Simulation summary

Ta7Ni [I4/mmm], at 3 GPa; MS-PBEl; volume: 16.6 Å³/atom
YNbS4 [I41/a, tetragonal]; MACE-MPA-0+D3(BJ) (machine-learned potential); volume: 22.0 Å³/atom
Hf5Os4Co [P4/mmm, tetragonal]; HSE; volume: 16.8 Å³/atom
CuCr2S4 (copper thiochromite) [C2/m, monoclinic]; PET-OMat-S (machine-learned potential) (remark: not the ground state); volume: 15.6 Å³/atom [observed: CuCr2S4 (Fd-3m): volume 16.88 Å³/atom (diffraction)]
ZrTi4Se10 [P-3m1], at 3 GPa; r²SCAN+D3(BJ); volume: 21.0 Å³/atom
MnB2 (manganese diboride) [P6/mmm, hexagonal], +1.2% uniaxial strain along [0001]; r²SCAN; volume: 8.0 Å³/atom [observed: unstrained MnB2 (P6/mmm): volume 7.92 Å³/atom (diffraction)]
CuAl5 [P-3m1, trigonal]; rev-vdW-DF2; volume: 15.5 Å³/atom
Fe3Ir3Co8 [Cmmm, orthorhombic], +3% uniaxial strain along [010]; MACE-MPA-0 (machine-learned potential); volume: 12.2 Å³/atom
LaTa2Si2C [P4/mmm, tetragonal]; r²SCAN; volume: 17.6 Å³/atom
Pb4CdSnS6 [P2/m, monoclinic]; GGA-PBEsol; volume: 24.3 Å³/atom
InGaO3 [C2/c, monoclinic]; HSE; volume: 12.3 Å³/atom [observed: InGaO3 (P63/mmc): volume 11.42 Å³/atom (diffraction)]
La2Ni17 [R-3m, rhombohedral]; GGA-PBEsol; volume: 12.5 Å³/atom
SrCaN4 [C2], at 4 GPa; r²SCAN; volume: 13.3 Å³/atom
C24H12 (coronene) [P21/c, monoclinic], at 3 GPa; r²SCAN+D3(BJ)-ATM; volume: 8.3 Å³/atom [observed: C24H12 (P21/c) at ambient pressure: volume 9.85 Å³/atom (diffraction)]
CTe2 (carbon ditelluride) [Pa-3, cubic]; rVV10; volume: 34.8 Å³/atom
CmS2 [P21/m, monoclinic], +1.6% uniaxial strain along [001]; PBEsol+D4; volume: 19.1 Å³/atom